Simulation summary

1. tetragonal Sc2Ba2O5 (P4/mmm, tetragonal): r2SCAN meta-GGA mean atomic volume 16 Å^3/atom
2. cubic PtMgAs (F-43m, cubic): SCAN mean atomic volume 18 Å^3/atom
3. tetragonal Sn4NiIr (P4/mmm, tetragonal): DFT (PBEsol) mean atomic volume 21 Å^3/atom
4. tetragonal K2Fr2OCl2 (I4/mmm, tetragonal): r2SCAN meta-GGA mean atomic volume 34 Å^3/atom
5. CrCu2ScN (P4/mmm): r2SCAN meta-GGA (remark: doubtful) mean atomic volume 13 Å^3/atom
6. L12 PtCo3: DFT (PBEsol) mean atomic volume 12 Å^3/atom
7. orthorhombic ScBa2O3 (Immm, orthorhombic), uniaxial strain ∥ [001]: +0.75%: MACE-MPA-0 (machine-learned potential) mean atomic volume 20 Å^3/atom
8. TlBiCl6 (P312): r2SCAN+D3(BJ) mean atomic volume 30 Å^3/atom
9. cubic ZnSiO3 (Pm-3m, cubic): MS-PBEl mean atomic volume 9 Å^3/atom; vs measured: ZnSiO3 (C2/c): volume 11.05 Å³/atom (diffraction)
10. orthorhombic Cu2MgSiS4 (Pmn21, orthorhombic): PET-OMat-S (machine-learned potential) mean atomic volume 19 Å^3/atom; vs measured: volume 18.83 Å³/atom (293 K, diffraction)
11. trigonal PdLiKCl6 (P312, trigonal): r2SCAN+D3(BJ) mean atomic volume 26 Å^3/atom
12. orthorhombic AgCNS (Pnnm): PET-OMAD-S+D3(BJ) (machine-learned potential) mean atomic volume 18 Å^3/atom; vs measured: volume 20.16 Å³/atom (diffraction)
13. tetragonal ordered SrGa0.5Al3.5 (P-4m2, tetragonal): r2SCAN meta-GGA mean atomic volume 22 Å^3/atom
14. tetragonal In4CuAu (P4/mmm, tetragonal): HSE06 hybrid DFT mean atomic volume 22 Å^3/atom
15. Gd3ScO (Pm-3m): r2SCAN meta-GGA (remark: not the ground state) mean atomic volume 24 Å^3/atom
16. CsRbTe (F-43m): r2SCAN+D3(BJ)-ATM mean atomic volume 55 Å^3/atom
17. rhombohedral Ga5NAs4 (R3m, rhombohedral): DFT-LDA mean atomic volume 20 Å^3/atom
18. hexagonal InPd5 (P-62m, hexagonal): vdW-DF3-opt1 mean atomic volume 15 Å^3/atom
19. tetragonal CdAs2 (I4122, tetragonal), uniaxial strain ∥ [110]: -0.8%: DFT (PBEsol) mean atomic volume 25 Å^3/atom
20. orthorhombic PbGe5Si2 (Pmm2, orthorhombic): PET-OMat-S (machine-learned potential) mean atomic volume 25 Å^3/atom
21. tetragonal Ga4BSb5 (I-4, tetragonal): vdW-DF3-opt1 mean atomic volume 26 Å^3/atom
22. CaGeO3 perovskite (Pnma), -0.75% biaxial strain in the (100) plane: r2SCAN meta-GGA mean atomic volume 10 Å^3/atom; vs measured: unstrained CaGeO3 (Pnma): volume 10.32 Å³/atom (diffraction)
23. BaScGaTe4 (P-42m): DFT (PBEsol) mean atomic volume 35 Å^3/atom
24. cubic TaTi3C (Pm-3m, cubic): LDA+U mean atomic volume 15 Å^3/atom
25. r-BN, (0001) in-plane biaxial strain of +1%: rev-vdW-DF2 mean atomic volume 9 Å^3/atom; vs measured: unstrained BN (F-43m): volume 5.91 Å³/atom (diffraction)
26. tetragonal Al3AsSb2 (I-4m2, tetragonal): r2SCAN meta-GGA mean atomic volume 27 Å^3/atom
27. triclinic VCsTeSe2 (P-1, triclinic): DFT-LDA mean atomic volume 30 Å^3/atom
28. tetragonal InLi2Br3 (P-4m2, tetragonal), under 4 GPa: SevenNet-l3i5 (machine-learned potential) mean atomic volume 24 Å^3/atom
29. hexagonal Co2Si (P-62m, hexagonal): r2SCAN+rVV10 mean atomic volume 11 Å^3/atom; vs measured: Co2Si (Pnma): volume 10.89 Å³/atom (diffraction)
30. cubic SnHfPd6 (Fm-3m, cubic): PET-OMAD-S (machine-learned potential) mean atomic volume 15 Å^3/atom
31. Tl4IrO4 (C2/m): MACE-MPA-0 (machine-learned potential) (remark: doubtful: it relaxed to a cell whose proportions differ from the given one's by over 8%) mean atomic volume 23 Å^3/atom
32. orthorhombic Cu5Pd3 (Cmmm, orthorhombic): HSEsol mean atomic volume 13 Å^3/atom